Calculated properties

Zn4SSe3 (#156), under biaxial strain of -1.5% in the (0001) plane
functional: GW (G0W0 from HSE06)
calculated electronic band gap: 3.04 eV

In5SnSb3Te (#1), uniaxial [010] strain of -3.6%
functional: HSE06
calculated direct band gap: 0.230 eV

Hf2SnN (#194), constrained to the Hf2GeN lattice
functional: r2SCAN
mean nearest-neighbour (NN) spacing: 2.370 Å
average distance from the Sn site to its 6 nearest neighbors: 2.867 Å

Cd8S6SeTe (#160), uniaxial [0001] strain of -2%
functional: Stillinger-Weber (force field)
remark: without LO-TO splitting
highest-frequency Γ mode without LO–TO splitting: 377 1/cm

BaPdO3 (#148)
functional: HSE06
calculated direct band gap: 2.433 eV
hole effective mass (harmonic mean over directions): 2.857 m_e

Ta4GaInC2 (#187)
functional: r2SCAN
crystallographic density D_x: 13.05 g/cm³
mean nearest-neighbour (NN) spacing: 2.361 Å
unit-cell parameter a: 3.127 Å
lattice parameter c: 14.01 Å
average distance from the In site to its 12 nearest neighbors: 3.074 Å

Ti2VC3 (#71)
functional: r2SCAN
total EPC strength λ: 0.558
electronic mean free path ℓ at 300 K: 4.423 nm

RhSn (#194)
functional: LDA
softest optical mode frequency at q = 0 (negative if unstable): 149.6 1/cm

TaNb5N6 (#174)
functional: PET-OMat-S (machine-learned potential)
bulk modulus B_0: 295 GPa

Rb2TeO4 (I-42m)
functional: SCAN+rVV10
remark: doubtful
hole effective mass (harmonic mean over directions): 8.464 m_e

In4GaP3As2 (#44)
functional: HSE06
remark: doubtful: it includes the strain energy of another functional's geometry
formation energy per atom: -0.35 eV/atom

MgSc2O4 (#227)
functional: r2SCAN
crystallographic density D_x: 3.522 g/cm³
mean nearest-neighbour (NN) spacing: 2.052 Å
unit-cell parameter a: 8.760 Å
average distance from Sc to its 6 nearest neighbors: 2.118 Å

TiAuZnGa (#47)
functional: HSE06
shear sound speed (polycrystalline): 2.349 km s⁻¹
θ_D from the mean sound velocity: 311.9 K

Zn2STe (#156), under biaxial strain of +2.4% in the (11-20) plane
functional: optB88-vdW
calculated electronic band gap: 0.00 eV
observed: unstrained ZnS0.5Te0.5 (alloy): band gap 2.36 eV

CsK2As (Fm-3m)
functional: PBEsol
volume: 34.5 Å³/atom

B2 CoGa, at 9 GPa
functional: AM05
volume: 11.1 Å³/atom
observed: CoGa (Pm-3m) at ambient pressure: volume 11.92 Å³/atom (diffraction)

MgCd3As8 (#21)
functional: HSE06
calculated electronic band gap: 1.22 eV

RbLiCdS2 (#156)
functional: PBEsol
volume: 23.8 Å³/atom

PdZnSb2 (#164)
functional: PBEsol
ρ_0λ averaged over transport directions: 13.44 10⁻¹⁶ Ω m²
basal-plane resistivity scaling figure of merit (ρ_0λ): 12.44 10⁻¹⁶ Ω m²
c-axis resistivity scaling figure of merit (ρ_0λ): 16.02 10⁻¹⁶ Ω m²
ν (Hill average): 0.347
polycrystalline longitudinal sound velocity: 3.904 km s⁻¹
shear sound speed (polycrystalline): 1.889 km s⁻¹

RuB2 (Pmmn), +0.75% shear strain between [001] and [100]
functional: HSE06
calculated electronic band gap: 0.00 eV
observed: unstrained RuB2 (Pmmn): band gap 0 eV (a metal, no gap)

TiNbRu4Al2 (#25)
functional: LDA
remark: doubtful: it includes the strain energy of another functional's geometry
formation energy per atom: -0.37 eV/atom

Nb2Sn (#65)
functional: HSE06
formation energy per atom: -0.18 eV/atom

CaHgNi4 (F-43m)
functional: LDA
average DOS within approximately ±0.2 eV of the Fermi level: 1.261 states/eV per atom
largest local spin magnetic moment μ_spin: 0.000 μ_B
DOS spin polarization near E_F: -10.28 %

Sr2Ni3 (#71)
functional: r2SCAN
average DOS within approximately ±0.2 eV of the Fermi level: 0.642 states/eV per atom
Voigt–Reuss–Hill shear modulus: 23.27 GPa
Young's modulus (Voigt–Reuss–Hill average): 60.19 GPa
ν (Hill average): 0.293
polycrystalline longitudinal sound velocity: 3.722 km s⁻¹
shear sound speed (polycrystalline): 2.013 km s⁻¹

Cs2SrSnTe4 (#121)
functional: PET-MAD-S 1.6 (machine-learned potential)
volume: 43.1 Å³/atom

Cd6HfO8 (#225)
functional: evGW0@r2SCAN
calculated direct band gap: 1.323 eV

beta-PbO2 (#136), under biaxial strain of +1.2% in the (100) plane
functional: PBEsol
volume: 14.3 Å³/atom
observed: unstrained PbO2 (P42/mnm): volume 13.88 Å³/atom (diffraction)

HfZr2GeO8 (#12)
functional: OFR2
calculated direct band gap: 2.317 eV

half-Heusler VNiSb, at 2.5 GPa
functional: HSE06
volume: 16.9 Å³/atom

Ru2Si (#225), at 4 GPa
functional: r2SCAN
volume: 14.3 Å³/atom

SrMg2O3 (Immm)
functional: SevenNet-0 (machine-learned potential)
formation energy per atom: -2.67 eV/atom

Au2P2Se3S (#8)
functional: r2SCAN+D3(BJ)
⟨d_NN⟩ for S: 2.165 Å
⟨d_NN⟩ for Se: 2.220 Å